Computed values

crystal & symmetry & system & method & remark & result & measured \\
\hline
extra Al atom adsorbed on the terminating Al layer of CsCl-type RhAl(210) & - & ideal cut, lowest-energy termination & r2SCAN & not checked against measurements; uses lower magnetic states in which it wasn't relaxed & ν0 along [001] from the Vineyard formula 4.1 THz; magnitude of the imaginary frequency at the saddle point, along [001] 2.4 THz & - \\
BH3 adsorbed on bare TiN(100) & - & coverage 0.86 per nm², intact & RPBE & the same calculation in r2SCAN+rVV10 missed its lab check & E(adsorbate/surface) − E(surface) − ½E(B₂H₆) -0.84 eV & - \\
amorphous SiO₂ film surface with an areal OH density of 4.1/nm² & - & reaction Ru(PhEt)(Et-chd) → Ru(PhEt)* + Et-chd (Ru(PhEt)(Et-chd) = (1-ethyl-1,4-cyclohexadiene)(ethylbenzene)ruthenium) at a full inhibitor layer of butylphosphonic acid (bound by BuPO3H2 + OH* → PC4H10O3* + H2O; 3.4 per nm²), 1.45 nm² cell, gas at 10 Pa & transition-state theory on r²SCAN+rVV10 & not checked against measurements; from a constrained structure, not a true saddle; one patch of a glass that a learned potential made; the constraint may raise the top; the slab has a lower form; the true top may be higher; with estimated vibrations & log10 of the forward prefactor in s⁻¹ at 250 °C, with the adsorbed state as the initial state 13.1; common logarithm of the forward reaction rate coefficient (per second, from the adsorbed state) at 250 °C -27.3 & - \\
amorphous In-Ga-Zn-O (In:Ga:Zn = 3:1:2) & - & Ga atom (neighbours O at 1.82, 1.83, 1.86 and 1.90 Å; nearest metal Ga at 3.13 Å), defect-free, quenched sample 3 & HSE06 ΔSCF on r²SCAN geometries & not checked against measurements; a learned potential made the glass & EB(Ga 2p) − ⟨EB(Ga 2p, defect-free film)⟩ 0.16 eV & - \\
epitaxial Ti strained to the in-plane lattice of Pd(100) & - & - & RPBE & the same calculation in r2SCAN+rVV10 missed its lab check on wetting; the program warned about an electronic state; the slab's magnetism may be an artefact & energy cost per film atom of growing monolayer 1 from strain-free bulk metal (negative when wetting is favoured) -0.30 eV; incremental formation energy per atom of layer 3 vs. unstrained bulk metal 0.12 eV; change in surface energy on adding the first monolayer, relative to the bulk metal -0.61 J m-2; first-layer binding energy per atom with respect to isolated gas-phase atoms (positive if bound) 5.12 eV; energy per atom to bury the first monolayer beneath the top substrate layer -1.45 eV & - \\
bare Ru(0001) substrate & - & ordered monolayer of the thiol C12H23F3S (R-SH → RS* + ½ H2, R = 12,12,12-trifluorododecyl), 3.97 molecules per nm², 1 per cell & BEEF-vdW on rev-vdW-DF2 geometries & not checked against measurements & monolayer formation energy per molecule from the uncoated substrate and the vapor (negative values favorable) -2.53 eV; bare-surface work function Φ0 5.23 eV & - \\
pseudomorphic zirconium on a bare TaC (100) surface & - & - & rev-vdW-DF2 & the same calculation in r2SCAN+rVV10 missed its lab check on wetting & energy cost per film atom of growing monolayer 1 from strain-free bulk metal (negative when wetting is favoured) -0.37 eV; incremental formation energy per atom of layer 2 vs. unstrained bulk metal 0.00 eV; incremental formation energy per atom of layer 3 vs. unstrained bulk metal -0.02 eV; change in surface energy on adding the first monolayer, relative to the bulk metal -0.59 J m-2; first-layer binding energy per atom with respect to isolated gas-phase atoms (positive if bound) 6.72 eV & - \\
the gas-phase reaction ZnMe(nPr) → ZnHMe + propene & - & - & ωB97M-V//PBE0-D3(BJ) & not checked against measurements & HTS − H_reactants at 298 K, single step 183.5 kJ/mol; Δ‡G (one step, 298 K, 1 bar) 185 kJ/mol; Δ‡G (one step, 500 K, 1 bar) 186 kJ/mol; Δ‡G (one step, 700 K, 1 bar) 186 kJ/mol & - \\
ScIr3B & Pm-3m & - & r2SCAN & - & unit cell dimension a 4.117 angstrom & a = 3.999 Å (diffraction) \\
non-crystalline InGaZnO₄ & - & O atom (bonded to 2 Ga and 1 Zn; to 1 In, 1 Ga and 1 Zn without the defect; 3.59 Å from the defect) at an O vacancy (charge 0; the missing O was bonded to 1 In and 2 Ga; nearest metals Ga at 1.9 Å, In at 2.2 Å, Ga at 3.0 Å, In at 3.0 Å and Zn at 3.5 Å) & LAK on r²SCAN geometries & such values missed their lab check; a learned potential made the glass; includes a lasting rearrangement of the glass & ¹⁷O quadrupole coupling constant (C_Q) 5.05 MHz & - \\
zinc-blende GaAs & F4̄3m, cubic & P-on-Ga substitution, charge +2, no free-carrier scattering & r²SCAN + T-matrix and Boltzmann transport & this method missed its lab check on dopants that give free carriers; the defect's scattering is probably a little low & threshold defect concentration (10% decrease in lattice thermal conductivity κ_lat, 300 K) 2.8e+19 cm⁻³; threshold defect concentration (50% decrease in lattice thermal conductivity κ_lat, 300 K) 5.8e+20 cm⁻³ & - \\
CuAu-ordered Ga₀.₅Al₀.₅As & - & Si-on-Ga substitution, an ordered alloy & HSE06 & a less sure level; may be too deep; this method missed its lab check & (1+/0) level relative to the valence band maximum 1.75 eV; (1+/0) level's depth below the conduction band minimum 0.10 eV & - \\
the aqueous conversion of [Ge(C6H6O7)(OH)2(H2O)] (trigonal bipyramidal, singlet, ligand bound by 1 alcohol O and 1 carboxyl O, protonated at carboxyl O ×2) to [Ge(C6H7O7)(OH)3] (tetrahedral, singlet, ligand bound by 1 alcohol O, protonated at carboxyl O ×3) & - & balanced by liquid water; ligand, in any protonation state: citrate & ωB97M-V/SMD//B3LYP-D4 with no outer waters & not checked against measurements & ΔG° at 25 °C 2.0 kJ/mol & - \\
amorphous In-Ga oxide (In:Ga = 1:5) & - & In atom (bonded to 5 O; to 6 O without the defect; 2.55 Å from the defect) at an O vacancy holding two H (charge +2; as one H on metal and a hydroxyl; the missing O was bonded to 1 In and 3 Ga; nearest metals Ga at 1.9 Å, Ga at 2.2 Å, Ga at 2.3 Å, In at 2.5 Å and Ga at 3.6 Å) & HSE06 on r²SCAN geometries & such values missed their lab check, which had only other elements; a learned potential made the glass & ¹¹⁵In NQCC (C_Q) -159 MHz & - \\
antiparallel bilayer of H-WTe2 on H-MoTe2 midway between AbA BaB and AbA CbC stacking & - & sites lettered from the bottom, anions in capitals, strained to a common lattice & r²SCAN+rVV10 & not checked against measurements & energy relative to AbA BaB stacking 35.28 meV per unit cell; vertical separation between the closest atomic planes of neighboring layers 3.738 angstrom; out-of-plane potential difference (top minus bottom, in vacuum) 31.9 mV & - \\
Ta(CH₃)Cl* + CH₃* formation from Ta(CH₃)₂Cl* on the (101̄1) plane of ε-TaN with a terminating N layer & - & - & r²SCAN+rVV10//rev-vdW-DF2 & this method puts whole depositions too far uphill & ΔE_rxn (species adsorbed separately) -0.35 eV & - \\
amorphous In-Zn oxide (In:Zn = 1:1) & - & O atom (bonded to 2 In and 1 Zn; 3.86 Å from the defect) at interstitial H (charge -1; as H on metal; nearest metals In at 1.8 Å, Zn at 1.9 Å, In at 2.5 Å, In at 2.8 Å and Zn at 2.8 Å) & LAK on r²SCAN geometries & such values missed their lab check; a learned potential made the glass; usually not the lowest form at this charge & ¹⁷O quadrupole coupling constant (C_Q) 3.37 MHz & - \\
monoclinic (P21/c) ZrO2 with Co on 9.38% of the cation sites and compensating vacancies on 4.69% of the O sites & - & stress-free, one quasi-random Zr29Co3O61 cell & PBEsol & not checked against measurements & min(apc, bpc, cpc) 5.133 angstrom; bpc (apc ≤ bpc ≤ cpc) 5.152 angstrom; longest pseudocubic lattice parameter 5.296 angstrom & - \\
interstitial N at the coincidence interface of tetragonal WSi₂(110) with Ti-terminated TiN(111) & - & most stable interstitial site, one solute atom per 0.71 nm², matched at 4:9 surface cells, rotated by 0.2°, TiN strained by 1.2% and 0.4% & r2SCAN & not checked against measurements; an idealized interface, with no sites tried inside the TiN & solute segregation energy from a bulk interstitial position in WSi₂ (negative for binding) -3.96 eV & - \\
Si(100)-(2×1) slab with one OH at the same end of every dimer in a row and one H at the opposite end & - & C atom (in a molecule with no bond to the surface; bonded to 2 H, O and C) of intact adsorbed EtOH, coverage 0.85 per nm² & r²SCAN+rVV10 & - & shortest C-H bond distance 1.09 angstrom; C-H bond length (max) 1.10 angstrom; carbon–oxygen bond length 1.43 angstrom; C–C bond length 1.51 angstrom; z − z(top heavy atom of the adsorbate-free surface) 1.3 angstrom & - \\
theta-Al₂O₃ & - & N-on-O substitution, charge +2, spin 1/2, on the O site with 3 Al at a mean 1.83 Å, about C1 symmetry, nucleus: Al with 3 O at 1.72 to 1.75 Å and 1 N at 1.91 Å, 1.91 Å from the atom with the most spin & PBEsol on HSE06 geometries & the isotropic part lacks core polarization & isotropic hyperfine parameter a for ²⁷Al -20.9 MHz; axial part b of the aluminum-27 hyperfine interaction (A∥ = A_iso + 2b) 1.32 MHz & - \\
polar orthorhombic (Pca21) ZrO2 with Mg on 3.12% of the cation sites and compensating vacancies on 1.56% of the O sites & - & (001) film at -2% biaxial strain, one quasi-random Zr31MgO63 cell, uniform polarization reversal with the polar and spacer layers swapping roles & r²SCAN+rVV10 & not checked against measurements & polarization reversal barrier 48.3 meV per formula unit; E_reversed − E_initial (dopants fixed in place) 25.6 meV per formula unit; Ps = ΔP/2 along the c axis 56.0 μC/cm2 & - \\
amorphous Ta₂O₅ film surface with an areal OH density of 4.7/nm² & - & reaction O-H* + MoO2Br2 → O-MoO2Br* + HBr, 1.27 nm² cell, gas at 10 Pa & transition-state theory on rev-vdW-DF2//r²SCAN+rVV10 & this method missed its lab check on sticking probabilities; a lower path may exist; includes a surface proton's move; one patch of a glass that a learned potential made; the product isn't quite the equation's; the slab has a lower form; with estimated vibrations & log10 of the net turnover frequency in s⁻¹ at 150 °C, neglecting competing reactions 4.2; log10 of the net turnover frequency in s⁻¹ at 250 °C, neglecting competing reactions 4.1; log10 of the net turnover frequency in s⁻¹ at 350 °C, neglecting competing reactions 3.9; log10 of the net turnover frequency in s⁻¹ at 450 °C, neglecting competing reactions 3.5 & - \\
3C-SiC (F-43m) with Sb on 3.7% of the C sites (1.8×10²¹ cm⁻³) & - & periodic array of neutral dopants, at the undoped r2SCAN lattice, no spin-orbit coupling & TASK on r²SCAN geometries & not checked against measurements; the valence band edge is ill-defined & calculated mean energy of the in-gap impurity band above the valence band maximum 0.40 eV; calculated lower edge of the in-gap impurity band relative to the VBM -0.02 eV; calculated maximum energy of the in-gap impurity band (IB), referenced to Ev 0.78 eV; occupancy of the in-gap impurity band 100 %; Sb-projected weight of the in-gap impurity band 33 %; fraction of the in-gap impurity band localized on the nearest neighbors of Sb 13 % & - \\